{"compound": "WZr2S2Se4", "space_group": "P3m1", "method": "r2SCAN+D3(BJ)", "mean atomic volume [A^3/atom]": 23.3}
{"compound": "CoPtFe6", "space_group": "No. 187", "method": "DFT (PBEsol)", "remark": "not the ground state; without LO-TO splitting", "ω_max(Γ) [1/cm]": 299}
{"compound": "germanium diselenide (GeSe2)", "space_group": "No. 122", "system": "(110) plane strained biaxially by -1.5%", "method": "DFT (r2SCAN)", "mean atomic volume [A^3/atom]": 27.8}
{"compound": "Sc4FeAl3", "space_group": "No. 123", "system": "(001) plane strained biaxially by +2.4%", "method": "DFT (PBEsol)", "DOS near E_F (about ±0.2 eV) [states/eV per atom]": 0.412, "average of the two in-plane principal stresses (tension taken as positive) [GPa]": 2.145}
{"compound": "La3RuSn", "space_group": "No. 221", "method": "PET-OMAD-S (machine-learned potential)", "G_H [GPa]": 15.15, "Hill Young's modulus E_H [GPa]": 41.47, "C11 [GPa]": 92.92, "C12 [GPa]": 32.50, "C44 [GPa]": 9.17, "Poisson's ratio (Hill)": 0.369}
{"compound": "CrFe5Zn2", "space_group": "No. 139", "method": "rVV10", "remark": "doubtful", "mean atomic volume [A^3/atom]": 11.8}
{"compound": "Co4Cu3Pd", "space_group": "No. 187", "method": "MACE-MPA-0 (machine-learned potential)", "bulk modulus B [GPa]": 165}
{"compound": "HfTaSe4", "space_group": "No. 164", "system": "(0001) plane strained biaxially by +1%", "method": "MS-PBEl", "DOS near E_F (about ±0.2 eV) [states/eV per atom]": 0.403}
{"compound": "VFe5S8", "space_group": "No. 6", "system": "(001) plane strained biaxially by -0.8%", "method": "DFT (r2SCAN)", "first-shell S bond distance (max.) [Å]": 2.401, "(001) out-of-plane strain [%]": 0.698}
{"compound": "GdPd3B", "space_group": "No. 221", "method": "MACE-MPA-0 (machine-learned potential)", "mean atomic volume [A^3/atom]": 16.2, "expt.": "volume = 14.25 Å³/atom (diffraction)"}
{"compound": "KRb5Ag2Br4", "space_group": "No. 12", "system": "uniaxially strained by -2.25% along [100]", "method": "hybrid DFT (HSE06)", "calculated electronic band gap [eV]": 2.28}
{"compound": "FeAu2In", "space_group": "No. 47", "system": "uniaxially strained by -1.5% along [100]", "method": "DFT (PBEsol)", "magnetic moment per atom [Bohr magnetons per atom]": 0.00}
{"compound": "Rb2MgZnF6", "space_group": "No. 225", "system": "fixed Rb2MgCdF6 cell", "method": "DFT (PBEsol)", "Poisson's ratio (Hill)": 0.243, "v_L (polycrystal) [km/s]": 4.440, "transverse sound velocity v_t of the polycrystalline aggregate [km/s]": 2.588, "elastic Debye temperature θ_D [K]": 345.7}
{"compound": "Fe3Cu", "space_group": "No. 194", "method": "PBEsol+DMFT", "calculated electronic band gap [eV]": 0.00}
{"compound": "VPd2Au", "space_group": "No. 166", "method": "SevenNet-0 (machine-learned potential)", "mean atomic volume [A^3/atom]": 15.5}
{"compound": "CaPdBN", "space_group": "No. 129", "system": "+3% (110) biaxial strain, out-of-plane dimension fixed", "method": "hybrid DFT (HSE06)", "average of the two in-plane principal stresses (tension taken as positive) [GPa]": 7.608}